Calculated properties

CaO₆PbTi₂ (P4mm) was studied in r2SCAN, where its shear modulus of elasticity equals 46 GPa and its elastic modulus equals 117 GPa.
B₄Ca₃Li₆O₁₂ (P312) was studied in r2SCAN, where its formation enthalpy equals -2.64 eV per atom.
Within r2SCAN, C₃N₂Ta₃Ti₂ (Immm) is found to have a theoretical density of 11.09 g cm⁻³, an energy relative to competing phases of 51 meV/atom, a cohesive energy of the solid of 7.70 eV per atom and a Fermi-level density of states of 0.35 per eV per atom.
Within r2SCAN, Ag₂MgO₂ (P4₁2₁2) is found to have an atomic volume of 14.3 Å³/atom.
O₆Pb₃W (R3̄) was studied in r2SCAN, where its atomic volume equals 16.6 Å³/atom.
Ge₃Hf₇O₂₀ (C2) was studied in DD-r2SCANH with spin-orbit coupling, where its difference between the lowest direct and fundamental band gaps (E_dir − E_g) in DD-r2SCANH equals 0.15 eV.
Cs₂F₆HoNa elpasolite was studied in PBE (remark: 4f moments left out), where its net spin moment equals 0.00 μB per atom.
Within r2SCAN+rVV10, O₆Se₂Ti (P3̄) is found to have a net spin moment of 0.00 μB per atom.
B₂MoSiTi₄ (I4/mcm) was studied in r2SCAN, where its theoretical density equals 5.31 g cm⁻³, its energy relative to competing phases equals -15 meV/atom, its cohesive energy of the solid equals 5.93 eV per atom and its Fermi-level density of states equals 0.72 per eV per atom.
Ti6Mn7H2 (C2) was studied in r2SCAN, where its lowest zone-center optical phonon frequency equals 92 1/cm and its maximum zone-center phonon frequency without the nonanalytic correction equals 1443 1/cm.
B₂BeGeO₆ (R3̄) was studied in HSE06, where its calculated minimum direct band gap equals 6.58 eV.
When AuGeY (P63mc) is measured, the volume is 20.52 Å³/atom (diffraction). Within r2SCAN, AuGeY (Imm2) is found to have an atomic volume of 20.8 Å³/atom.
BeV2SiO8 (C2) was studied in r2SCAN, where its atomic volume equals 17.0 Å³/atom.
Cl₆Cs₂InY (Fm3̄m) was studied in r2SCAN, where its formation enthalpy equals -2.20 eV per atom.
Within r2SCAN+U, CoTi2O5 (Cmcm) is found to have a calculated minimum direct band gap of 2.39 eV.
Experiment gives O5Ti3 (C2/m) a band gap of 0.3 eV (single crystal, 295 K, onset of optical conductivity from polarized reflectivity). γ-O₅Ti₃ (C2/c) was studied in PBE, where its calculated electronic band gap equals 0.00 eV.
Within r2SCAN, F₇LaNi (P2₁) is found to have a net spin moment of 0.00 μB per atom.
Within r2SCAN+rVV10, KPSn (P6₃mc) is found to have a theoretical density of 3.60 g cm⁻³ and a cohesive energy of the solid of 3.11 eV per atom.
Within PBE, Nb₄SnTi₃ (Im3̄m) is found to have a theoretical density of 7.28 g cm⁻³, a cohesive energy of the solid of 5.85 eV per atom and a Fermi-level density of states of 1.56 per eV per atom.
AlF₆KMg (F4̄3m) was studied in G0W0 from r2SCAN, before the exciton, where its calculated G₀W₀ quasiparticle gap (excitonic effects neglected) equals 12.84 eV.
Within r2SCAN, V2CN (P63/mmc) is found to have a theoretical density of 6.01 g cm⁻³, an energy relative to competing phases of 67 meV/atom, a cohesive energy of the solid of 6.35 eV per atom and a Fermi-level density of states of 0.46 per eV per atom.
When LiSbZn (GaGeLi type, P63mc) is measured, the density is 5.222 g/cm³. LiSbZn (F4̄3m) was studied in PBE, where its theoretical density equals 4.92 g cm⁻³, its energy relative to competing phases equals 7 meV/atom and its cohesive energy of the solid equals 2.17 eV per atom.
Ag₂F₉Na₂ (C2) was studied in r2SCAN, where its formation enthalpy equals -1.68 eV per atom.
Within r2SCAN+U, KFe2F5 (I4/mmm) is found to have a theoretical density of 2.70 g cm⁻³.
RhPb2 (I4/mcm) was studied in r2SCAN, where its bulk modulus K equals 92 GPa.
Ho3NiAl3Si2 (P-62m) was studied in PBE, where its formation enthalpy equals -0.72 eV per atom.
CrHO₄Si (Pm) was studied in r2SCAN, where its shear modulus of elasticity equals 161 GPa and its elastic modulus equals 386 GPa.
Within r2SCAN, GaNV₂ MAX phase (non-spin-polarized) is found to have a calculated electronic band gap of 0.00 eV.
Within r2SCAN, Ti6CoSb (Pm-3) is found to have a highest magnetic moment on any atom of 1.30 μB, a J_s of 0.09 T, a magnitude of the spin polarisation P at the Fermi energy of 19 % and an energetic preference for ferromagnetism over the lowest-lying alternative ordering of 10 meV per magnetic atom.
Within r2SCAN, Hf₃MnN₄ (Pm3̄m) is found to have a theoretical density of 11.80 g cm⁻³, an energy relative to competing phases of 6 meV/atom, a cohesive energy of the solid of 6.82 eV per atom and a Fermi-level density of states of 0.18 per eV per atom.
Within r2SCAN+U, FeB3O6 (P63/mmc) is found to have a formation enthalpy of -2.33 eV per atom.
As measured, BeH2O2 (P212121) has a formation enthalpy of -902.5 kJ/mol (298 K). Within r2SCAN+rVV10, BeH₂O₂ (P2₁2₁2₁) is found to have a formation enthalpy of -1.86 eV per atom.